{"compound": "CaZnSn", "space_group": "P63mc", "system": "at a pressure of 1 GPa", "method": "r²SCAN", "atomic volume [Å3/atom]": 23, "experimental value": "CaZnSn (P63mc) at ambient pressure: volume 23.86 Å³/atom (diffraction)"}
{"compound": "Ti6In2O", "space_group": "Fm-3m", "method": "PET-OMAD-S (machine-learned potential)", "atomic volume [Å3/atom]": 16}
{"compound": "NaNiO2", "space_group": "P21/c", "method": "r²SCAN", "calculated bandgap energy [eV]": 0.3}
{"compound": "CaMgSe2", "space_group": "P4/mmm", "method": "r²SCAN", "electron effective mass [m_e]": 0.29}
{"compound": "MoPt2Co", "space_group": "P4/mmm", "method": "EAM (force field)", "remark": "without LO-TO splitting", "highest-frequency Γ mode without LO–TO splitting [cm^-1]": 224}
{"compound": "Eu2Au4ZnGaIn2", "space_group": "C222", "method": "r²SCAN", "bulk modulus B_0 [GPa]": 75}
{"compound": "LaPd2Ga", "space_group": "R-3m", "method": "TPSS", "density of electronic states g(E) within roughly 0.2 eV on either side of the Fermi level [states/eV per atom]": 0.574, "Fermi-surface average of v_F [10⁵ m/s]": 5.377}
{"compound": "CsNO2", "space_group": "Cm", "method": "PBEsol+D3(BJ)", "lowest optical-branch frequency at the BZ center (negative for an imaginary mode) [cm^-1]": 54.22}
{"compound": "AlAsO4", "space_group": "I-4", "system": "+3% biaxial strain in the (001) plane, other dimensions held", "method": "MS-PBEl", "calculated bandgap energy [eV]": 4.7}
{"compound": "CoCr2SnO6", "space_group": "R3", "method": "HSE06", "total magnetic moment per atom [μB/atom]": 0.3}
{"compound": "fluorite-type cobalt disilicide", "method": "r²SCAN", "lattice parameter a [Å]": 5.315, "calculated density [g cm⁻³]": 5.092, "avg. NN distance r_NN [Å]": 2.301, "experimental value": "a = 5.365 Å, density 4.95 g/cm³ (cubic)"}
{"compound": "TaCu", "space_group": "P-6m2", "method": "MACE-MPA-0 (machine-learned potential)", "atomic volume [Å3/atom]": 15}